Calculated properties

crystal  space group  system  method  result  lab value
NiRhTe  F4̄3m, cubic  -  HSE06  N(E) within ~0.2 eV of EF 0.700 states/eV per atom; mean Fermi speed 6.158 10⁵ m/s  -
L10 NiPt  -  [001], [100] shear strain component = +1.5%  r²SCAN+rVV10  N(E) within ~0.2 eV of EF 0.989 states/eV per atom; mean Fermi speed 4.145 10⁵ m/s; spin polarisation near the Fermi level -61.44 %; maximum atom-resolved spin moment 0.938 μ_B; strain energy per atom 1.315 meV atom⁻¹; shear component of the stress tensor 2.169 GPa  unstrained Ni0.5Pt0.5 (alloy, Fm-3m): ordered moment = 0.28 μB (for Ni, magnetic diffuse neutron scattering)
Ni2CuSn2  P3m1  on the lattice of Ni2AuSn2  PBEsol  N(E) within ~0.2 eV of EF 0.379 states/eV per atom  -
Sn₂TiTe₂Se₄  C2/m, monoclinic  -  LDA  N(E) within ~0.2 eV of EF 0.594 states/eV per atom  -
TaCo2Ga  P4/mmm  -  SCAN  N(E) within ~0.2 eV of EF 0.371 states/eV per atom; mean Fermi speed 3.802 10⁵ m/s; spin polarisation near the Fermi level 90.24 %; maximum atom-resolved spin moment 1.174 μ_B  -
Sc2GeSe  P3m1  on the lattice of Sc2GeTe  LDA  N(E) within ~0.2 eV of EF 0.575 states/eV per atom  -
KLiAuAs  R3m, rhombohedral  at the lattice parameters of KLiTlAs  r2SCAN  N(E) within ~0.2 eV of EF 0.152 states/eV per atom; mean Fermi speed 4.828 10⁵ m/s  -
Pd₆In  R3̄, rhombohedral  -  r2SCAN  N(E) within ~0.2 eV of EF 0.831 states/eV per atom  -
UReB3  P63/mmc  +1.6% uniaxial strain along [11-20]  rMS-RPBEl  N(E) within ~0.2 eV of EF 0.712 states/eV per atom; strain energy per atom 4.681 meV atom⁻¹; uniaxial tensile stress (negative in compression) 8.168 GPa  -
La₂Rh₃Hg  R3̄m, rhombohedral  -  r²SCAN+D3(BJ)-ATM  N(E) within ~0.2 eV of EF 0.642 states/eV per atom  -
SbTeSe₃  P2₁/m, monoclinic  at a pressure of 4.5 GPa  HSE06  N(E) within ~0.2 eV of EF 0.121 states/eV per atom  -
W₂Co₃Ni₃  R32, rhombohedral  (0001)-plane biaxial strain: +2.25%  WC  N(E) within ~0.2 eV of EF 0.831 states/eV per atom  -
MoWGe₄  Cmmm, orthorhombic  -  TPSS  N(E) within ~0.2 eV of EF 0.227 states/eV per atom  -
NiSn  C2/m, monoclinic  -  HSE06  N(E) within ~0.2 eV of EF 0.234 states/eV per atom  -
Nb2N  I41/amd  -  PBEsol  N(E) within ~0.2 eV of EF 0.537 states/eV per atom  -
Hg2ZnTe3  Immm  -  AM05  N(E) within ~0.2 eV of EF 0.557 states/eV per atom  -